DFT results

Q: What does r2SCAN+SOC give for Ba3SrSn2S8 (C2)?
A: The atomic volume is 29.8 Å³ per atom.

Q: What does LDA+U give for scheelite-type VYO₄?
A: The atomic volume is 11.4 Å³ per atom.
Experiment gives VYO4 (I41/amd) a volume of 13.28 Å³/atom (diffraction).